Task: estimate the HISS result for BaNi2Si (R3m).
Answer: atomic volume 20 Å3/atom

In experiments on WSe2 (P63/mmc), the volume is 20.15 Å³/atom (diffraction).
Q: What does rev-vdW-DF2 give for 1T-tungsten(IV) selenide (P-3m1)?
A: The atomic volume is 21 Å3/atom.